DFT results

compound, space group, case, functional, remark, result, expt.
WFe2Ni, I-4m2, "(100) surface, 7.2 Å film", SOGGA, -, magnetic moment 0.96 μB/atom, -
A15 Mo3Al, -, "Sn_Mo center, 1 out of 24", PET-OMAD-S (machine-learned potential), -, substitution energy 1.87 eV, -
Hf5Pt3, P63/mcm, -, r2SCAN+rVV10, -, density of states within about 0.4 eV of the Fermi level 0.764 states/eV per atom, -
(110)-oriented MgSc3Zn surface, Cmcm, 9.1 Å slab, PBEsol, -, computed band gap 0.00 eV, -
SnGe10Si, P3m1, "neutral Ge vacancy (site 9 of 10), 48-atom cell", PBEsol, doubtful, net spin moment of the cell 0.202 μB; largest spin moment on one atom 0.027 μB, -
InAl3Sb3As, P1, -, PBEsol, -, computed band gap 0.69 eV, -
Y3Co2Sn3, P-1, -, PBEsol, -, density of states within about 0.4 eV of the Fermi level 0.680 states/eV per atom, -
SrMgGa, Pnma, -, HSE06, doubtful: it includes the strain energy of another functional's geometry, formation energy -0.33 eV/atom, -
FeCu3Sb4Te4, Pm, -, HSE06, not the ground state; doubtful, computed band gap 0.36 eV, -
2H-gallium monosulfide, -, "Al_Ga center, 1 out of 16", GW (G0W0@HSE06), -, computed widest gap near the Fermi level 2.756 eV; computed gap between filled and empty levels 2.756 eV, undoped GaS (P63/mmc): band gap 2.55 eV (derivative of transmittance and reflectance spectra)
cesium uranyl tetrachloride (Cs2UO2Cl4), C2/m, "neutral Vac_Cs center, pure-element reservoirs, 36-atom supercell", SevenNet-l3i5+D3(BJ) (machine-learned potential), -, formation energy 4.50 eV, -
VPd, P4/nmm, -, PBEsol, -, volume 13.8 Å³/atom, -